Simulation summary

[PBE] TaC in P63/mmc, neutral Ta(i), C-rich case, periodic cell with 32 atoms: formation energy = 6.19 eV
[PBE] low cristobalite (SiO2), (001) slab, 5.2-Å-thick slab: electron affinity = 4.62 eV; vs experiment: SiO2 (amorphous): electron affinity = 0.9 eV (298 K)
[PBEsol] ThRu2Ge2 in I4/mmm, neutral Th vacancy, 25-atom cell, from the pure elements: formation energy = 5.03 eV
[PET-OMat-S+D3(BJ) (machine-learned potential)] Li8SO3 in Pm-3m (remark: doubtful: the cell and its end members may not have kept one structure): energy of mixing from Li2O and Li2S in the Fm-3m structure = 108.5 meV/atom
[r²SCAN+rVV10] TiMoS2Se2 in P3m1, neutral Mo interstitial, 24-atom cell: largest shift of a host atom = 2.979 Å
[PBE] HfBiZn in P4/mmm, (110) slab, 6.8-Å-thick slab (remark: doubtful: the cells may differ in a second way, such as a distortion that only some of them made, so their differences needn't come from the stated change): density of states within about 0.2 eV of the Fermi level = 0.447 states/eV per atom
[r2SCAN] B6P in R-3m, C(P), 1 in every 4 substituted: lattice constant a = 5.883 Å, lattice constant c = 11.65 Å, mean distance from the doped site to its 3 nearest neighbours = 1.702 Å, change in volume per atom = -4.620 %
[PBE] Au4Ag, slab cut parallel to the (001) plane, film thickness ~7 Å, {110}-oriented with respect to the parent cubic axes, Pt in place of the outermost Au (remark: doubtful): mean distance to the nearest neighbour = 2.653 Å, distance from a replaced site to the nearest atom of the rest of the film = 2.644 Å
[PBE] Pb3Se2Te in P21/m (remark: doubtful: it includes the strain energy of another functional's geometry): formation energy = -0.53 eV per atom
[LDA] tetragonal GeO2: computed band gap = 1.28 eV; vs experiment: band gap = 4.68 eV (rutile, 10 K, optical absorption)
[PBEsol] ordered Hf0.5Zr0.5Fe2 in P-6m2, neutral V(Fe) (site 3 of 3), 36-atom simulation cell: density of states within about 0.4 eV of the Fermi level = 0.992 states/eV per atom, spin polarisation near the Fermi level = -10.44 %, net spin moment of the cell = 31.93 μB, largest spin moment on one atom = 1.956 μB
[SevenNet-l3i5+D3(BJ) (machine-learned potential)] BaSrTiSnO6 in I-4 (remark: doubtful: the cell and its end members may not have kept one structure): energy of mixing from Sr2TiSnO6 and Ba2TiSnO6 in the I4/m structure = 11.00 meV/atom
[GFN1-xTB (tight binding)] Al3GaP4 in P-43m: longitudinal speed of sound in a polycrystal = 6.533 km/s, transverse speed of sound in a polycrystal = 3.724 km/s, elastic Debye temperature = 442.0 K
[HSE06+D3(BJ)] ordered In0.5Ga0.5Sb in P3m1, (11-20) slab, 4.5-Å-thick slab: ionization energy = 5.47 eV
[PBE] θ-Al2O3 in C2/m, Ga substituting for Al (6-fold site), 1 in 12: computed widest gap near the Fermi level = 4.129 eV, computed gap between filled and empty levels = 4.129 eV; vs experiment: undoped Al2O3 (θ, C2/m): band gap = 7.4 eV
[B3LYP] GaAl2PAs2 in P3m1: computed widest gap near the Fermi level = 2.640 eV, computed gap between filled and empty levels = 2.640 eV
[PBEsol] 1T-PtSSe, two-dimensional structure, N = 2 layers (remark: doubtful): electron affinity = 5.36 eV
[PET-OMAD-S (machine-learned potential)] ordered Pd2Ge0.5Si0.5 in P-6, Ga(Ge) (site 3 of 3), 1 in every 6 substituted: substitution energy = -0.26 eV
[PBEsol] MgAg2La in Fm-3m, (110) slab, 5.0-Å-thick slab: density of states within about 0.2 eV of the Fermi level = 0.838 states/eV per atom
[PBE] rock-salt BaS in Fm-3m, P(S), 1 in every 16 substituted (remark: doubtful: it includes the strain energy of another functional's geometry): substitution energy = 3.26 eV
[PBEsol] NaSnS2 in R-3m, (11-20) slab, 5.8-Å-thick slab: density of states within about 0.2 eV of the Fermi level = 0.320 states/eV per atom
[PET-OMat-S (machine-learned potential)] ScTlS2 in P63/mmc, (11-20) slab, 9.3-Å-thick slab: surface energy = 0.49 J/m²
[PBEsol] L10 NiCu: density of states within about 0.2 eV of the Fermi level = 1.453 states/eV per atom, mean Fermi velocity = 2.491 10⁵ m/s
[AM05] gamma′-Fe4N: magnetic moment = 1.99 μB per atom; vs experiment: saturation moment per atom = 1.8 μB (γ', 0 K)
[PW91] face-centered cubic Rh, (111) slab, 6.5-Å-thick slab: surface energy = 1.96 J/m²
[PBEsol] HfZrS4 in P2/m, sheet, 1 layer: computed band gap = 1.01 eV
[r²SCAN+rVV10] SnPtSe4 in P2/c, sheet, 1 layer: ionization energy = 6.23 eV
[PET-MAD-S 1.6+D3(BJ) (machine-learned potential)] InGaAlSb3 in Imm2: formation energy = -0.20 eV per atom
[SCAN] K4BiSbO5 in Amm2 (remark: doubtful: it includes the strain energy of another functional's geometry): formation energy = -1.45 eV per atom
[PBE] ordered Ge0.3Si0.7 in C2, neutral V(Si) (site 3 of 4), Ge-rich case, periodic cell with 40 atoms: formation energy = 3.26 eV
[vdW-DF-cx] CrS2 in I-42d, (110) slab, 9.0-Å-thick slab: computed band gap = 0.00 eV
[r2SCAN] ordered Al0.75In0.25 in R-3m, neutral In(Al), (111) biaxial strain ε = -1.5%, 36-atom cell, In-rich limit (remark: doubtful: it includes the strain energy of another functional's geometry): formation energy = 0.41 eV